DFT results

GFN1-xTB (tight binding) run on NiSi2 [Fm-3m], at 20 GPa finished: volume = 12.9 Å³ per atom [experimental value: NiSi2 (Fm-3m) at ambient pressure: volume = 13.17 Å³/atom (diffraction)]